Simulation summary

According to r²SCAN, CaSb2Te4 (space group R3m) has a calculated energy band gap of 0.11 eV. According to QSGW, Sr3BiN (space group Pm-3m) has a calculated energy band gap of 1.60 eV. Measurements on it find a band gap of 0.89 eV (powder, diffuse reflectance). According to HSE06, Pb7Bi4Se13 (space group C2/m) has a calculated energy band gap of 1.04 eV. In experiments on Pb7Bi4Se13 (C2/m), the band gap is 0.29 eV (monoclinic). At the HSE06 level, HgMg₂Te₃ (space group Cc) shows a calculated energy band gap of 2.01 eV. According to DD-r²SCANH with spin-orbit coupling, ReLa₂O₅ (space group I4/m) has a calculated energy band gap of 2.57 eV. At the evGW0 level, Hf₂Na₄Si₃O₁₂ (space group R3̄c) shows a calculated energy band gap of 7.71 eV. According to HSE06, Ga7Si8AsO28 (space group P1) has a calculated energy band gap of 4.72 eV. At the HSE06 level, ScBeLa₃S₇ (space group P6₃) shows a calculated energy band gap of 2.01 eV. According to r²SCAN+rVV10, TaInSe₂ (space group P6̄m2) has a calculated energy band gap of 0.00 eV. According to HSE06, K2MnO4 (space group Pnma) has a calculated energy band gap of 1.83 eV. According to DD-r²SCANH with spin-orbit coupling, Cu2CdSiS4 (space group Pmn21) has a calculated energy band gap of 2.52 eV. In the lab, it shows a band gap of 2.45 eV (orthorhombic). According to HSE06, In₁₅AuSe₁₆S₈ (space group Cm) has a calculated energy band gap of 0.98 eV. At the G0W0 with spin-orbit coupling level, Cs₂SHI (space group P2₁/m) shows a calculated energy band gap of 5.93 eV. According to HSE06, Ag2ZnGeSe4 (space group I-4) has a calculated energy band gap of 1.26 eV. At the G0W0 with spin-orbit coupling level, InSiSe₃ (space group R3̄) shows a calculated energy band gap of 1.88 eV. At the HSE06 level, Ti₂₃HfZn₁₂O₆₀ (space group Cm) shows a calculated energy band gap of 4.48 eV. At the DD-r²SCANH with spin-orbit coupling level, In₂SrO₄ (space group Pnma) shows a calculated energy band gap of 4.54 eV. Experiment gives it a band gap of 3.6 eV (tunnel structure). At the r²SCAN level, ZnCd₃S₄ (space group P4̄3m) shows a calculated energy band gap of 1.73 eV. According to HSE06, Al₂SeO₆ (space group P4₂/mnm) has a calculated energy band gap of 3.49 eV. At the DD-r²SCANH with spin-orbit coupling level, La2HfSe5 (space group Pnma) shows a calculated energy band gap of 1.52 eV. According to HSE06, K2GeTeO6 (space group R3) has a calculated energy band gap of 4.86 eV. At the HSE06 level, Mg₂Cu₃SbO₆ (space group R3̄c) shows a calculated energy band gap of 2.53 eV. According to HSE06, HgC₄N₂H₁₄Cl₄ (space group P2₁/c) has a calculated energy band gap of 3.41 eV. According to PBE0, Hf₈Zn₇AgF₄₈ (space group P1̄) has a calculated energy band gap of 3.70 eV. According to r²SCANh, chalcopyrite AgGaSe2 (space group I-42d) has a calculated energy band gap of 1.46 eV. In the lab, it shows a band gap of 1.8 eV (chalcopyrite, 298 K, direct). At the evGW0 level, rhombohedral AlLaO₃ shows a calculated energy band gap of 6.44 eV. As measured, it has a band gap of 5.6 eV (single crystal, optical measurement). According to HSE06 with spin-orbit coupling, BiKS₂ (space group R3̄m) has a calculated energy band gap of 1.55 eV. Measurements on it find a band gap of 1.55 eV (powder, diffuse reflectance). At the r²SCANh level, Mg₂TiSnS₆O₂₄ (space group R3) shows a calculated energy band gap of 3.93 eV. According to HSEsol, Bi2NiO6 (space group P42/mnm) has a calculated energy band gap of 0.77 eV. According to HSE06, Ba(SCN)Cl (space group P21/m) has a calculated energy band gap of 5.34 eV. At the HSE06 level, BaB₂S₃O₁₃ (space group Pnma) shows a calculated energy band gap of 8.47 eV. According to HSE06, β-GaS has a calculated energy band gap of 2.30 eV. As measured, it has a band gap of 2.5 eV.